Calculated properties

inverse spinel CdIn2O4 [#74], (001) plane strained biaxially by +1.5%; HSE06; calculated minimum direct band gap: 1.641 eV
ordered W0.5Mo0.5S2, freestanding sheet, biaxial in-plane strain ε = +2%; PBE; ionization potential (IP): 5.7 eV
SnSSe [R3m]; PBE+D3(BJ); C44: -3.60 GPa
AuCuIn8 [#21], (001) plane strained biaxially by -4.5%; PBEsol (remark: doubtful); N(E) within ~0.2 eV of E_F: 0.424 states/eV per atom; E_strained − E_unstrained: 27.75 meV per atom
In2Al3P2As3 [#160]; r2SCAN; lowest q = 0 optical phonon frequency ν_opt (minus sign if imaginary): 42.24 cm^-1
CdZn4S3Se2 [#160]; PBEsol (remark: without LO-TO splitting); ω_max(Γ): 335 cm^-1
RhCo [#166], (11-20) plane strained biaxially by -1%; PBEsol; volume: 12 Å^3/atom
TaMoS2Te2 [#156]; optB88-vdW; N(E) within ~0.2 eV of E_F: 0.577 states/eV per atom
Sn3SSe5, freestanding sheet, biaxial in-plane strain ε = +1%; revPBE (remark: doubtful); electron affinity χ: 4.9 eV
Ge2As2Te5 [#164]; GW (G0W0 from PBE); calculated bandgap: 0.4 eV
CdZnSe2 [P3m1]; PET-OMat-S (machine-learned potential); lowest q = 0 optical phonon frequency ν_opt (minus sign if imaginary): 42.47 cm^-1
Mn2PBr [#156]; PBEsol (remark: not the ground state); N(E) within ~0.2 eV of E_F: 0.623 states/eV per atom; Fermi velocity averaged over the Fermi surface: 2.090 10⁵ m/s; spin polarization P close to the Fermi level: -63.83 %; maximum local spin moment: 3.839 μ_B
BaMgC2O6 [R-3m], +2.25% biaxial strain in the (10-10) plane, other dimensions held; PBE; lowest q = 0 optical phonon frequency ν_opt (minus sign if imaginary): -94.15 cm^-1; relative permittivity ε_r (electronic contribution, averaged over directions): 2.733; static refractive index n(0) averaged over directions: 1.653 [experimental value: unstrained BaMgC2O6 (R-3m): refractive index = 1.694 (at 589 nm, in the basal plane, 298 K, immersion)]
MgLu2Ga [Fm-3m]; r2SCAN+rVV10; N(E) within ~0.2 eV of E_F: 0.541 states/eV per atom; Fermi velocity averaged over the Fermi surface: 4.479 10⁵ m/s; arithmetic mean of the Voigt and Reuss shear moduli: 35.31 GPa; E_Hill: 88.27 GPa; C11: 77.75 GPa; C12: 49.41 GPa
Ti3Mo3Al2C4 [#156]; PET-OMat-S (machine-learned potential); volume: 13 Å^3/atom
Hf2ZrSSe5 [#156]; r2SCAN; calculated bandgap: 0.5 eV
rock-salt CdTe, -0.75% [110] uniaxial strain; PBE; N(E) within ~0.2 eV of E_F: 0.439 states/eV per atom; Fermi velocity averaged over the Fermi surface: 5.452 10⁵ m/s
V3Al [Pm-3n]; PBEsol; mass per unit volume: 5.563 g/cc; average nearest-neighbor distance: 2.446 Å; unit-cell edge length a: 4.752 Å; average distance from the V site to its 14 nearest neighbors: 2.762 Å [experimental value: a = 4.83 Å (X-ray powder diffraction)]
NiSi [Pmmn], +2.4% biaxial strain in the (100) plane; LDA; calculated bandgap: 0.0 eV [experimental value: unstrained NiSi (Pnma): band gap = 0 eV (metallic, no gap)]
CuPt-ordered InP0.5As0.5, (0001) plane strained biaxially by -2%; MACE-MPA-0 (machine-learned potential); E_strained − E_unstrained: 8.587 meV per atom; mean biaxial stress (tension positive): -2.503 GPa
GeS2 [#154]; HSE06; calculated bandgap: 2.7 eV [experimental value: GeS2 (amorphous): optical gap = 3.07 eV]
ordered Sc0.6In0.4N [#139]; PBEsol; unit-cell edge length a: 3.213 Å; c: 22.80 Å; mass per unit volume: 6.133 g/cc; average nearest-neighbor distance: 2.232 Å
rock-salt NaCl [Fm-3m], +2% uniaxial strain along [001]; GW (G0W0 from PBEsol); calculated bandgap: 7.9 eV [experimental value: unstrained NaCl (Fm-3m): band gap = 9.0 eV (approximate value)]
Ag6GeCrS8 [Pm]; PBE; calculated bandgap: 0.2 eV